Calculated properties

With PET-OMAD-S (machine-learned potential), we obtain for GeO2 (space group Cc) (+0.75% biaxial strain in the (001) plane) a V/N of 16.5 Å³/atom. In experiments on unstrained GeO2 (P42/mnm), the volume is 9.26 Å³/atom (diffraction).
With revPBE, we obtain for Heusler MnRh$_{2}$Sn (remark: doubtful: it includes the strain energy of another functional's geometry) an enthalpy of formation of -0.44 eV/atom.
Calculations on WVSeTe$_{3}$ (space group P3m1) with rev-vdW-DF2 yield an electronic density of states near the Fermi level (within about 0.2 eV) of 0.340 states/eV per atom, a spin polarisation of the electronic states near the Fermi level of -43.30 % and a highest spin moment of any atom of 0.798 μB.
Calculations on GaZr (space group P$\bar{6}$m2) (lattice parameters set to HfZr values) with PET-MAD-S 1.6 (machine-learned potential) yield a lowest optical-branch frequency at the BZ center (negative for an imaginary mode) of 82.06 cm^-1.
Calculations on AlSb (space group F-43m) with DFT-LDA yield a direction-averaged optical dielectric constant of 11.77, a mean long-wavelength refractive index of 3.431 and a refractive index difference n$_{e}$ − n$_{o}$ of 0.000. When it is measured, the electronic permittivity is 10.24 (cubic) and the refractive index is 3.2 (cubic, at 5000 nm).
Calculations on ZnAuGaO4 (space group R3m) with GGA-PBEsol yield an electronic density of states near the Fermi level (within about 0.2 eV) of 0.263 states/eV per atom.
With MACE-MPA-0 (machine-learned potential), we obtain for CaZnO$_{2}$ (space group P3m1) a lowest optical-branch frequency at the BZ center (negative for an imaginary mode) of 104.9 cm^-1.
With GGA-PBEsol, we obtain for spinel MnRh$_{2}$O$_{4}$ ((001) biaxial strain, ε = +2.4%) a V/N of 11.3 Å³/atom.